| Compound | Space group | System | Method | Remark | Result | experimental value |
|---|---|---|---|---|---|---|
| In3PdNa3O8 | R-3m, no. 166 | - | HSE06 | - | calculated Eg 3.30 eV | - |
| vacancy-ordered double perovskite cesium hexachlorostannate(IV) | Fm-3m, no. 225 | - | r²SCAN+rVV10 | - | mass density 3.65 g/cc; ΔE vs. competing phases -95 meV per atom; E_coh 3.32 eV/atom | - |
| Sn2Co2Th | P4/nmm, no. 129 | - | r2SCAN | - | volume per atom 19.9 Å³/atom | - |
| SnZnGd | P63/mmc, no. 194 | - | r2SCAN | the magnetic order is undecided | max. atomic moment 7.30 Bohr magnetons; magnetization 1.26 T; modulus of the electron spin polarization P(EF) 36 %; magnetic energy difference ΔE = E_other − EFM (lowest-energy other order) 3.6 meV per magnetic atom | - |
| Cr2Ti4Ge5 (100) surface | Ibam, no. 72 | - | r2SCAN | - | workfunction 4.44 eV | - |
| Sb3O4F | P2/c | - | diffusion Monte Carlo on cohesion (with LDA's fixed nodes) | - | DMC cohesive energy 4.06 eV/atom | - |
| BaCo2Ge2 | I4/mmm | - | PBEsol | - | volume per atom 18.8 Å³/atom | - |
| Ru4Sc11 | Fm-3m, no. 225 | - | r2SCAN | - | formation energy -0.41 eV/atom | - |
| MnLi2Si2O6 | Fdd2, no. 43 | - | r²SCAN+U | - | magnetization M 0.00 Bohr magnetons per atom | - |
| CoCe3Ge3 | Imm2, no. 44 | - | PBEsol+DMFT at 600 K with a fixed double counting and no 4f levels on trivalent Ce | - | magnetic-ion PDOS normalized to the total DOS at the poorer DMFT gap edge (0 when the gap is absent or determined by a wide band) 0.00 % | - |
| Al2Cu2Se3S | C2, no. 5 | - | r2SCAN | - | bulk modulus K 76 GPa | - |
| Sc3SiN2 | P63/mmc, no. 194 | - | r2SCAN | - | mass density 3.83 g/cc; ΔE vs. competing phases 98 meV per atom; E_coh 6.03 eV/atom; density of states at the Fermi energy 0.18 per eV per atom | - |
| ZrAg2TeO6 | R-3, no. 148 | - | HSE06 | - | volume per atom 12.3 Å³/atom | - |
| ErFeF6 | Fm-3m | - | r2SCAN | 4f moments left out; the magnetic order is undecided | max. atomic moment 4.07 Bohr magnetons; magnetization 0.43 T; magnetic energy difference ΔE = E_other − EFM (lowest-energy other order) -3 meV per magnetic atom | - |
| B2 GaRu | Pm-3m, no. 221 | - | r2SCAN | - | volume per atom 13.5 Å³/atom | volume 13.64 Å³/atom (diffraction) |
| Hf5Te4 | I4/m | (120) surface | r2SCAN | - | γ_surf 0.69 J/m² | - |
| Fe4Co | I4/m | - | r2SCAN | - | modulus of rigidity 87 GPa; Young's modulus 225 GPa | - |
| beta-caesium sulphate | - | - | GW (G0W0 from r²SCAN) | - | calculated Eg 8.64 eV | - |
| Ba6N3Br2F | C2/m, no. 12 | - | r2SCAN | - | formation energy -1.57 eV/atom | - |
| K2Ca3Si3O10 | P-1 | - | G0W0 with the Bethe-Salpeter equation (from r²SCAN) | - | G0W0-BSE energy of the first direct exciton 6.61 eV; calculated binding energy of the exciton associated with the optical gap 0.69 eV | - |
| FeNa2RbO3 | Pnma, no. 62 | - | r²SCAN+U | - | energy gain of the lowest magnetic state found (collinear or noncollinear) over the trial's own order 0.0 meV per magnetic atom; energy lowering due to spin noncollinearity with the structure frozen 0.0 meV per magnetic atom; noncollinear (NCL) energy gain ΔE vs. the lowest collinear (CL) state 0.0 meV per magnetic atom; stabilisation energy of non-coplanar magnetic order with respect to the lowest-energy planar or collinear order 0.0 meV per magnetic atom; energy of the FM state above the lowest magnetic order (collinear or noncollinear) 163 meV per magnetic atom; net magnetization after relaxing the spin orientations 0.00 T | - |
| RuY2Ge2 | C2/m, no. 12 | - | r2SCAN | - | volume per atom 20.6 Å³/atom | - |
| T2-phase Ta5GeB2 | - | - | r2SCAN | - | volume per atom 14.2 Å³/atom | - |
| HgNO3 (mercurous nitrate) | P21, no. 4 | - | r²SCAN+rVV10 | - | volume per atom 14.6 Å³/atom | volume 15.12 Å³/atom (diffraction) |
| Sc4Te5Se | C2/m | - | r2SCAN | - | magnetization M 0.00 Bohr magnetons per atom | - |
| Cd2TiO4 | Fd-3m | - | r2SCAN | - | magnetization M 0.00 Bohr magnetons per atom | - |
| Ti4Al3 | I4/mmm | - | r²SCAN+rVV10 | - | volume per atom 16.3 Å³/atom | - |
| Co3InC | Pm-3m | (100) surface | r2SCAN | - | γ_surf 1.74 J/m² | - |
| Al2BaAs2O7 | R32, no. 155 | - | r2SCAN | - | volume per atom 16.4 Å³/atom | - |
| Cu2Ag2O3 | I41/amd, no. 141 | - | r2SCAN | - | volume per atom 13.2 Å³/atom | volume 13.22 Å³/atom (diffraction) |
| Bi3Se2S2 (100) surface | C2/m, no. 12 | - | r²SCAN+rVV10 | - | γ_surf 0.26 J/m² | - |
| Ti4Cu3NaO12 | Im-3, no. 204 | - | r2SCAN | - | volume per atom 9.9 Å³/atom | - |